{"compound": "CoPdZrSi2", "space_group": "F222", "system": "F222 ordering", "method": "r2SCAN", "D(E) averaged from about 0.4 eV below to about 0.4 eV above E_F [states/eV per atom]": 0.582, "total-energy difference E − E(ordered I-4m2) [meV atom⁻¹]": -25.57}
{"compound": "Mg7FeO8", "space_group": "P4/mmm", "method": "r2SCAN", "net magnetic moment μ [μ_B/atom]": 0.25}
{"compound": "GaSF", "space_group": "P3m1", "method": "AK13", "average electron effective mass [mₑ]": 0.40}
{"compound": "TiV5Cr2", "space_group": "I4/mmm", "method": "r2SCAN", "lattice parameter along the a axis [Å]": 5.934, "lattice parameter c [Å]": 5.945, "mass per unit volume [g cm⁻³]": 6.449, "mean nearest-neighbour distance [Å]": 2.571}
{"compound": "La2Pt4InSi3", "space_group": "P-4m2", "method": "PET-MAD-S 1.6 (machine-learned potential)", "average volume per atom [Å3/atom]": 19.2}
{"compound": "WFe2Pt", "space_group": "I-4m2", "method": "PBEsol+DMFT", "largest persistent d-electron local moment in the paramagnet [μ_B]": 1.250, "maximum instantaneous local moment of a d shell [μ_B]": 2.101, "quasiparticle mass enhancement": 2.355}
{"compound": "Fe2Pt", "space_group": "P-3m1", "system": "at 20 gigapascals", "method": "PBEsol+SOC", "computed E_g [eV]": 0.00}
{"compound": "FeCoRuGe", "space_group": "R3m", "experimental value": "FeCoRuGe (F-43m): saturation moment per atom = 1.25 μB (5 K, isothermal magnetisation)", "method": "HSE06", "net magnetic moment μ [μ_B/atom]": 1.25}
{"compound": "Ca3GeO5", "space_group": "P-43m", "system": "-0.5% biaxial strain parallel to (001)", "method": "HSEsol", "computed E_g [eV]": 3.94}
{"compound": "VRe", "space_group": "Imma", "system": "at the lattice parameters of VCr", "method": "r2SCAN", "mean nearest-neighbour distance [Å]": 2.477, "average nearest-neighbor distance at the 8-coordinate Re site [Å]": 2.522}
{"compound": "Hg3STe2", "space_group": "P3m1", "system": "on the lattice of Cd3STe2", "method": "PBEsol", "mean nearest-neighbour distance [Å]": 2.671, "average nearest-neighbor distance at the 4-coordinate Hg site [Å]": 2.723}
{"compound": "ZrCo5NiGe6", "space_group": "Cmm2", "method": "PBEsol", "net magnetic moment μ [μ_B/atom]": 0.02}
{"compound": "LiNbIrTl", "space_group": "F-43m", "method": "PBEsol", "average volume per atom [Å3/atom]": 15.9}
{"compound": "Pt2CoNiAl6", "space_group": "Pm", "system": "+4.5% biaxial strain parallel to (001)", "method": "WC", "D(E) averaged from about 0.2 eV below to about 0.2 eV above E_F [states/eV per atom]": 0.317}
{"compound": "URuGa", "space_group": "P-62m", "system": "+2.25% uniaxial strain along [0001]", "method": "PBEsol", "average volume per atom [Å3/atom]": 17.5}
{"compound": "Ta3SBr7", "space_group": "Cm", "method": "rev-vdW-DF2", "average volume per atom [Å3/atom]": 25.0}